At the MEAM (force field) level, tetragonal Si₂C₃ (I4̄m2) ([110]–[001] shear strain: +5.4%) shows an E(ε) − E(0) of 11.78 meV per atom and a τ of 8.490 GPa.
According to PBE+D3(BJ), WReS4 (P21/m) (at 6 GPa) has a lattice constant a of 5.605 Å, a cell parameter along the b axis of 3.121 Å, a unit-cell parameter c of 11.22 Å, a D_calc of 8.508 g cm⁻³ and a mean nearest-neighbor separation of 2.375 Å.
At the GFN1-xTB (tight binding) level, nevskite (BiSe) (P3̄m1) (under biaxial strain of -2.4% in the (0001) plane, other dimensions fixed) shows an E(ε) − E(0) of 15.81 meV per atom and a mean in-plane stress σ∥ (positive = tensile) of -4.250 GPa.
According to LAK, tetragonal CaPbO₃ (I4/mcm) has a mean atomic volume of 14 Å³/atom.
At the PBE level, cubic NbMo (Pm3̄m) shows an elastic stiffness c44 of 61.26 GPa, a Drude plasma energy ħω_p averaged over directions of 8.212 eV, a mean ρ0 × λ over crystal directions of 6.454 10⁻¹⁶ Ω m², a Voigt-Reuss-Hill Poisson ratio ν_VRH of 0.335, a longitudinal sound velocity vl (polycrystalline) of 5.902 km/s and a transverse wave speed cT in a polycrystalline solid of 2.943 km/s.
At the PBE level, tetragonal KNbO₃ (under biaxial strain of +2.25% in the (001) plane, other dimensions fixed) shows an E(ε) − E(0) of 16.07 meV per atom and a mean in-plane stress σ∥ (positive = tensile) of 7.936 GPa.
At the PBE level, monoclinic Ga₆Al₂NP₇ (Pm) shows a harmonic mean of the directional hole effective masses of 0.231 m0.
At the LDA level, trigonal GeTiO₄ (P312) shows a theoretical minimum direct band gap of 4.019 eV.
According to rigid-ion Morse (force field), tetragonal ScAlO₃ (P4/mbm) has an elastic Debye temperature θD of 820.9 K.
According to PBEsol, Tl2SiSe3 (P-1) has an enthalpy of formation of -0.4 eV per atom.
At the LDA level, trigonal SnGe₂Si₅ (P3m1) (at a pressure of 6 GPa) shows a theoretical bandgap energy of 0.0 eV.
According to rev-vdW-DF2, monoclinic SnMoCl₄ (P2/m) has a mean atomic volume of 24 Å³/atom.
According to PET-OMat-S (machine-learned potential), tetragonal MnFePdNi₉ (P4mm) (remark: without LO-TO splitting) has a highest Γ-point phonon frequency of 280 cm-1.
According to PBEsol, hexagonal Na₂TlBC₂ (P6̄m2) has a mean atomic volume of 15 Å³/atom.
According to revTPSS, trigonal AlCoNi (P3m1) has an electronic density of states near the Fermi level (within about 0.2 eV) of 1.000 states/eV per atom, a mean carrier speed at the Fermi energy of 2.824 10⁵ m/s, a spin polarization around the Fermi energy of -59.02 % and a highest spin moment of any atom of 1.323 Bohr magnetons.
According to PBE, hexagonal BeIn₂P₂S (P6̄m2) (remark: doubtful: the gap is so narrow that the bands may be inverted) has an average electron effective mass of 0.36 m0.
According to GLLB-SC, tetragonal NaNbO₃ (P4/mbm) has a theoretical minimum direct band gap of 4.147 eV. In experiments on NaNbO3 (Pbcm), the smallest direct gap is 4.45 eV (295 K, spectroscopic ellipsometry).
At the PBEsol level, trigonal Cu₄AlGa₃O₈ (P3̄m1) (remark: doubtful) shows a harmonic mean of the directional hole effective masses of 1.768 m0.
At the MACE-MPA-0 (machine-learned potential) level, cubic Ge₃N₄ (I4̄3d) (-1.2% axial strain in the [110] direction) shows an E(ε) − E(0) of 1.260 meV per atom and a uniaxial stress (+ tensile, − compressive) of -2.825 GPa.
According to PBE+SOC, trigonal Sn₃C₂Ge (P3m1) has an enthalpy of formation of 0.7 eV per atom.
According to PBE, NbWMoSi6 (Imm2) has a mean atomic volume of 14 Å³/atom.
According to rSCAN, monoclinic TiPt₃Si₄ (Pm) (-2.25% equibiaxial strain in (001)) (remark: doubtful: the average over energy may be far from the value at the Fermi level itself, and can even change the other way) has an electronic density of states near the Fermi level (within about 0.2 eV) of 0.508 states/eV per atom.
According to PET-MAD-S 1.6+D3(BJ) (machine-learned potential), orthorhombic Tl₂PbSnICl₅ (Pmmm) (remark: without LO-TO splitting) has a highest Γ-point phonon frequency of 274 cm-1.
According to PBE, LaAlO3 (I4/mcm) (+3% uniaxial strain along [001], other dimensions held) has an E(ε) − E(0) of 8.786 meV per atom and a uniaxial stress (+ tensile, − compressive) of 8.481 GPa.